According to B1WC, Zn2HgCdSe4 (Cm) (-1% uniaxial strain along [100]) has a calculated band-gap energy of 1.18 eV.
According to HSEsol, MoVN (Imma) has a mean atomic volume of 10.7 Å3/atom.
According to r²SCAN, La2Ba2O2S3 (C2/m) (on the lattice of Sr2La2O2S3) (remark: without LO-TO splitting) has an ω_max(Γ) of 518 cm⁻¹.
At the GGA-PBEsol level, Mg4ZnS2Se3 (Imm2) shows an E_form of -1.17 eV/atom.
According to r²SCAN, Al2GaInP4 (Amm2) (remark: without LO-TO splitting) has an ω_max(Γ) of 438 cm⁻¹.
At the GGA-PBEsol level, AlZnAuTi (Pmmm) shows a mean atomic volume of 15.3 Å3/atom.
According to BEEF-vdW, AgCu8 (I4/mmm) (+2.4% biaxial strain in the (001) plane) has a mean atomic volume of 13.2 Å3/atom.
At the GGA-PBEsol level, AlPt (Pm-3m) (on the lattice of PtCu) (remark: without LO-TO splitting) shows an ω_max(Γ) of 282 cm⁻¹.
At the AM05 level, BiLi2RbCl6 (R-3) shows an E_form of -1.73 eV/atom.
According to r2SCAN+rVV10, CuIrHf (Cmcm) (-2.25% biaxial strain in the (010) plane) has an electronic density of states near the Fermi level (within about 0.2 eV) of 0.504 states/eV per atom, a strain energy of 15.34 meV/atom and an average in-plane normal stress (+ tensile, − compressive) of -7.114 GPa.
According to MACE-MPA-0 (machine-learned potential), Hf3SrBaS8 (Cm) has a lowest q = 0 optical phonon frequency ν_opt (minus sign if imaginary) of 52.26 cm⁻¹.
At the r²SCAN level, Al5P2As2Sb (I-4m2) shows an isotropic shear modulus μ (Hill approximation) of 44.17 GPa, a modulus of elasticity (Hill average) of 111.2 GPa, an elastic constant C11 of 145.4 GPa, an elastic constant C12 of 29.65 GPa and an elastic constant C13 of 56.46 GPa.
At the r2SCAN+D3(BJ) level, Cu4As (I4/m) (-1.2% uniaxial strain along [110]) shows an electronic density of states near the Fermi level (within about 0.2 eV) of 0.279 states/eV per atom, a strain energy of 0.552 meV/atom and an applied uniaxial stress (σ > 0 for tension) of -1.171 GPa.
At the HISS level, AlInPd2 (P4/mmm) shows a lowest q = 0 optical phonon frequency ν_opt (minus sign if imaginary) of 88.38 cm⁻¹.
At the r²SCAN level, SnTiTeSSe2 (P1) shows a density ρ of 4.237 g/cm³, an average nearest-neighbor distance of 2.400 angstrom, an average distance from S to its 2 nearest neighbors of 2.353 angstrom and an average distance from Te to its 2 nearest neighbors of 2.690 angstrom.
According to rVV10, Re3Se4Te2 (P-3m1) has a total magnetic moment per atom of 0.32 μ_B/atom.
At the GGA-PBEsol level, Cd2Sn2AsSb3 (C2) (-1.5% uniaxial strain along [100]) shows a mean atomic volume of 32.4 Å3/atom.
According to HSE, FeNb3 (Fm-3m) (remark: doubtful: a missing or small moment may come from starting with too little spin, or none) has a lowest q = 0 optical phonon frequency ν_opt (minus sign if imaginary) of 201.2 cm⁻¹.
At the LAK level, Mg3S2Se (R3m) (remark: doubtful: it includes the strain energy of another functional's geometry) shows an E_form of -1.60 eV/atom.
At the MS0 level, V5TaC3 (R3) (remark: doubtful: it includes the strain energy of another functional's geometry) shows an E_form of -0.47 eV/atom.
At the HSEsol+SOC level, CoTe2 (P-3m1) shows a mean atomic volume of 21.8 Å3/atom. Measurements on CoTe2 (Pnnm) find a volume of 21.60 Å³/atom (diffraction).
At the optB88-vdW level, MgCaLi2Cl6 (R3) shows an effective mass of electrons of 0.44 m0.
According to LDA, Cd2MgS2Te (Imm2) has an effective mass of electrons of 0.13 m0.
According to HSE, ZnAgCuGeS4 (I-4) (+2.25% shear strain between [110] and [001]) has a calculated band-gap energy of 1.60 eV.